Computed values

| Compound | Space group | Case | Method | Remark | Result | experiment |
|---|---|---|---|---|---|---|
| K3BP2 | P4_2/mnm | - | r2SCAN | - | calculated band gap 2.11 eV | - |
| MgInPTe | R3m | - | HSEsol | - | energy of formation -0.59 eV per atom | - |
| CoRuF6 | P312 | - | PBE | - | largest atomic moment 2.63 μB; magnetisation 0.42 T; lead of parallel spins over the best other order -0.1 meV per magnetic atom | - |
| In2HfSe4 | P3m1 | - | HSE06 | - | calculated band gap 1.52 eV | - |
| LiMnVCl6 | Pnn2 | - | r2SCAN+U | - | density 2.82 g/cm³; energy above competing phases 29 meV/atom | - |
| Na2LaBiTe4 | C2/m | - | r2SCAN with spin-orbit coupling | - | spin splitting at the valence edge in r2SCAN 0.000 meV; Rashba coefficient of the valence edge in r2SCAN 0.00 eV Å; spin splitting at the conduction edge in r2SCAN 0.000 meV; Rashba coefficient of the conduction edge in r2SCAN 0.00 eV Å; valley splitting of the valence edge in r2SCAN 0.000 meV | - |
| Co3PdN | Pm-3m | transition: Curie | PBE linear response | - | Curie-Weiss temperature by linear response 1103 K | - |
| Na3Mn5Si8O24 | C2/m | - | r2SCAN+U+rVV10 | - | density 3.49 g/cm³; energy above competing phases 5 meV/atom | density = 3.52 g/cm³ (ungarettiite, single crystal, measured specific gravity) |
| aluminum vanadate | P-1 | - | r2SCAN | - | volume 11.8 Å³ per atom | - |
| TlCuTiF7 | P2_1 | - | r2SCAN+U | - | net moment 0.00 μB per atom | - |
| HgTe | Pnma | - | HSE06 | - | calculated least direct gap 1.40 eV | HgTe (zincblende, F-43m): band gap = 0.0 eV (298 K, zero-gap, direct) |
| Y2Pt9Ga8 | R-3m | - | r2SCAN | - | net moment 0.00 μB per atom | - |
| BaLa4ON4 | Imm2 | - | r2SCAN | - | density 6.58 g/cm³; energy above competing phases 17 meV/atom; cohesive energy 5.73 eV/atom | - |
| Ca3Mn3Sn2Ge | P-62m | - | r2SCAN | the magnetic order is undecided | net moment 0.00 μB per atom | - |
| lithium iron arsenide | Pnma | - | PBE | - | density 5.29 g/cm³; energy above competing phases 75 meV/atom; cohesive energy 3.55 eV/atom; states at Fermi level 0.72 per eV per atom | - |
| lutetium oxychloride | Pmmn | - | HSE06+D3 | - | energy of formation -3.25 eV per atom | LuOCl (R-3m): formation enthalpy = -981 kJ/mol (powder, 298 K, oxide melt drop solution calorimetry) |